Simulation summary

Within DFT-PBEsol, Ru5Cu3Ni in Imm2 (-0.5% (001) biaxial strain) is found to have a computed Eg of 0.00 eV.

As measured, unstrained SnGaCuSe4 (tetragonal) has a band gap of 1.42 eV. SnGaCuSe4 in Imma (fixed CuAlSnSe4 cell) was studied in DFT-PBEsol, where its computed Eg equals 0.00 eV.

Zr3TiSe8 in Cmmm was studied in DFT-HSE06, where its computed Eg equals 0.49 eV.

WTeO6 in P2/m was studied in PBE0@PBE, where its computed Eg equals 3.49 eV.

Within DFT-HSE06, B20 CrGe in P213 (at 9 GPa) is found to have a computed Eg of 0.00 eV.

TiSSe in I212121 (uniaxial strain ∥ [010]: +2%) was studied in DFT-HSE06, where its computed Eg equals 1.72 eV.

PbTiAs2O8 in C2/m (+4.5% biaxial strain in the (010) plane) was studied in LC-ωPBE, where its computed Eg equals 9.73 eV.

Within PBEsol+SOC, GaCo2Ge in Fm-3m is found to have a computed Eg of 0.00 eV.

La2Cu2O5 in Pbam (-2.4% biaxial strain in the (001) plane) was studied in BEEF-vdW, where its computed Eg equals 0.00 eV.

Within HSE06+D3(BJ), Re3S4Se2 in P3m1 is found to have a computed Eg of 0.00 eV.

Ti3ZrB2 in P-1 (+0.75% (100) biaxial strain) was studied in DFT-PBEsol, where its computed Eg equals 0.00 eV.

Within PBEsol+SOC, Al2Pd5U in I4/mmm is found to have a computed Eg of 0.00 eV.

Experimentally, Pb3O4 (P42/mbc) has a band gap of 2.1 eV (n-type). Within DFT (LDA), Pb3O4 (red lead) in Pbam (under an applied pressure of 3 GPa) is found to have a computed Eg of 1.00 eV.

Measurements on GdRbS2 (R-3m) find a band gap of 3.86 eV (doped, band edge in photoluminescence excitation). Within DFT-HSE06, GdRbS2 in P63/mmc is found to have a computed Eg of 3.06 eV.

Within DFT-r2SCAN, PdCu4 in P42/m (+2.4% biaxial strain in the (001) plane) is found to have a computed Eg of 0.00 eV.

As measured, unstrained Li3PO4 (Pnma) has an optical gap of 8.16 eV (single crystal, 293 K, optical absorption edge at K = 100 cm-1). Li3PO4 in Pnma (+3% biaxial strain in the (010) plane, other dimensions held) was studied in r2SCAN+D3(BJ)-ATM, where its computed Eg equals 6.39 eV.